Simulation summary

Sc2CdGa (Fm-3m) / HSE06 / atomic volume: 20.3 Å3/atom
ScHfP2 (C2/m) / vdW-DF3-opt2 / atomic volume: 18.0 Å3/atom
tetragonal magnesium sulfide MgS (P4_2/mnm, #136) / PET-MAD-S 1.6+D3(BJ) (machine-learned potential) / atomic volume: 23.3 Å3/atom; vs experimental value: MgS (Fm-3m): volume = 17.61 Å³/atom (diffraction)
rhombohedral Hg7STe6 (R-3m, #166) / r2SCAN / atomic volume: 27.2 Å3/atom
Zr2PtS6 (P-3m1) / rVV10 / atomic volume: 21.8 Å3/atom
orthorhombic Zn2Li2RbCsO4 (C222, #21), uniaxial strain ε = -2% along [001] / MACE-MPA-0 (machine-learned potential) / atomic volume: 15.2 Å3/atom
tetragonal intermetallic Hf2ZrRh (P4/mmm, #123) / SevenNet-0 (machine-learned potential) / atomic volume: 20.0 Å3/atom
Hf3TiPd2 (P4mm) / MACE-MPA-0 (machine-learned potential) / atomic volume: 18.7 Å3/atom
rhombohedral intermetallic Ag2AuZn3 (R-3m, #166) / LDA / atomic volume: 15.0 Å3/atom
stannite-type CuMn2InSe4 (I-42m), -1.5% biaxial strain in the (001) plane / PBEsol / atomic volume: 23.2 Å3/atom
Zn3Se2Te (P3m1) / PET-OMat-S (machine-learned potential) / atomic volume: 25.6 Å3/atom
tetragonal magnesium gold zinc selenide MgAuZn2Se4 (I-42m, #121) / PET-OMAD-S (machine-learned potential) / atomic volume: 23.7 Å3/atom